rev-vdW-DF2 gives Ge2SSe [Pmn21] (-1.2% biaxial strain in the (010) plane) an a-axis lattice constant of 3.742 Å, a b of 10.86 Å, a unit-cell parameter c of 4.302 Å, a ρ_calc of 4.867 g/cm^3, a nearest-neighbor distance averaged over all atoms of 2.510 Å and a minimum first-shell distance around Se of 2.573 Å.
DFT-PBEsol gives ordered Mg₀.₅Zn₀.₅SnO₃ [R3, #146] (pressure: 8 GPa) an a-axis lattice constant of 5.232 Å, a unit-cell parameter c of 13.78 Å, a ρ_calc of 6.455 g/cm^3, a nearest-neighbor distance averaged over all atoms of 2.010 Å, a minimum first-shell distance around Mg of 2.014 Å and a maximum first-shell bond length around magnesium of 2.133 Å.
DFT-PBEsol predicts that In₃O₄Br [P4/mmm, #123] (pressure: 4 GPa) has an a-axis lattice constant of 3.802 Å, a unit-cell parameter c of 8.227 Å, a ρ_calc of 6.821 g/cm^3, a nearest-neighbor distance averaged over all atoms of 2.259 Å, a minimum first-shell distance around Br of 3.346 Å and a maximum first-shell bond length around bromine of 4.114 Å.
DFT-PBE predicts that ordered CdIn₁.₅Ga₀.₅O₄ [R3̄m, #166] (ε_biax = +1.6% in the (0001) plane) has an a-axis lattice constant of 6.629 Å, a unit-cell parameter c of 15.44 Å, a ρ_calc of 6.505 g/cm^3, a nearest-neighbor distance averaged over all atoms of 2.135 Å, a minimum first-shell distance around O of 2.078 Å and a maximum first-shell bond length around oxygen of 2.258 Å.
PBE+D3(BJ) gives BiInTa2Se8 [P2] an a-axis lattice constant of 5.857 Å, a b of 7.862 Å, a unit-cell parameter c of 6.453 Å, a ρ_calc of 7.363 g/cm^3, a nearest-neighbor distance averaged over all atoms of 2.618 Å and a β angle of the conventional unit cell of 90.86 °.
When NaIn (Fd-3m) is measured, a = 7.297 Å (B32 (NaTl type)) and the density is 4.7 g/cm³ (B32). DFT-PBE gives NaTl-type NaIn an a-axis lattice constant of 7.466 Å, a ρ_calc of 4.399 g/cm^3 and a nearest-neighbor distance averaged over all atoms of 3.233 Å.
DFT-PBEsol predicts that L12 Ag₃Au has an a-axis lattice constant of 4.056 Å, a ρ_calc of 12.96 g/cm^3 and a nearest-neighbor distance averaged over all atoms of 2.868 Å.
Experiment gives unstrained LaPt5 (P6/mmm) a = 5.393, c = 4.381 Å (polycrystal, X-ray diffraction). DFT (r2SCAN) predicts that LaPt5 [P6/mmm] (+0.8% uniaxial strain along [1-100]) has an a-axis lattice constant of 5.449 Å, a unit-cell parameter c of 4.400 Å, a ρ_calc of 16.45 g/cm^3, a nearest-neighbor distance averaged over all atoms of 2.772 Å, a minimum first-shell distance around Pt of 2.700 Å and a maximum first-shell bond length around platinum of 2.725 Å.
DFT (r2SCAN) gives ordered Si₀.₅Ge₀.₂₅Sn₀.₂₅ [P4̄m2, #115] (ε_biax = +0.5% in the (110) plane) an a-axis lattice constant of 4.084 Å, a unit-cell parameter c of 5.829 Å, a ρ_calc of 4.228 g/cm^3, a nearest-neighbor distance averaged over all atoms of 2.479 Å, a minimum first-shell distance around Sn of 2.573 Å and a maximum first-shell bond length around tin of 2.573 Å.
DFT-PBE gives ordered K₀.₅Li₀.₅HTe [Pm, #6] (+0.8% uniaxial deformation along [001]) an a-axis lattice constant of 4.800 Å, a b of 5.208 Å, a unit-cell parameter c of 7.229 Å, a ρ_calc of 2.889 g/cm^3, a nearest-neighbor distance averaged over all atoms of 2.029 Å and a minimum first-shell distance around Li of 2.343 Å.
Measurements on CsMn2P2 (I4/mmm) find a = 4.098, c = 14.215 Å (diffraction). DFT-PBE predicts that CsMn₂P₂ [I4/mmm, #139] has an a-axis lattice constant of 3.818 Å, a unit-cell parameter c of 14.79 Å, a ρ_calc of 4.694 g/cm^3 and a nearest-neighbor distance averaged over all atoms of 2.550 Å.
DFT (r2SCAN) gives Nb₃VO₈ [Cmmm, #65] (+1.2% uniaxial deformation along [001]) an a-axis lattice constant of 6.681 Å, a b of 6.743 Å, a unit-cell parameter c of 6.143 Å, a ρ_calc of 5.492 g/cm^3, a nearest-neighbor distance averaged over all atoms of 2.001 Å and a minimum first-shell distance around V of 1.985 Å.
As measured, CaNb2O6 (Pbcn) has a = 14.986, b = 5.748, c = 5.225 Å (powder, X-ray diffraction, on the paper's own axes). As measured, unstrained CaNb2O6 (orthorhombic, Pbcn) has a density of 4.78 g/cm³ (single crystal, X-ray density, X-ray diffraction). DFT (LDA) gives fersmite (CaNb₂O₆) (ε_biax = -0.75% in the (001) plane) an a-axis lattice constant of 14.74 Å, a b of 5.596 Å, a unit-cell parameter c of 5.182 Å, a ρ_calc of 5.003 g/cm^3, a nearest-neighbor distance averaged over all atoms of 1.903 Å and a minimum first-shell distance around O of 1.779 Å.
DFT-PBE gives Sr₂CaTi₂O₇ [I4mm, #107] an a-axis lattice constant of 3.921 Å, a unit-cell parameter c of 20.15 Å, a ρ_calc of 4.535 g/cm^3 and a nearest-neighbor distance averaged over all atoms of 2.096 Å.
DFT-PBEsol gives Hf2TiN2O [I4/mmm] (at 12 GPa) an a-axis lattice constant of 3.094 Å, a unit-cell parameter c of 12.99 Å, a ρ_calc of 11.99 g/cm^3, a nearest-neighbor distance averaged over all atoms of 2.143 Å, a minimum first-shell distance around N of 2.130 Å and a maximum first-shell bond length around nitrogen of 2.208 Å.
As measured, HfSe2 (P-3m1) at ambient pressure has a density of 7.46 g/cm³. DFT-PBE gives HfSe₂ [P4₂/nmc, #137] (pressure: 1.5 GPa) an a-axis lattice constant of 4.586 Å, a unit-cell parameter c of 6.701 Å, a ρ_calc of 7.929 g/cm^3, a nearest-neighbor distance averaged over all atoms of 2.664 Å, a minimum first-shell distance around Hf of 2.664 Å and a maximum first-shell bond length around hafnium of 2.664 Å.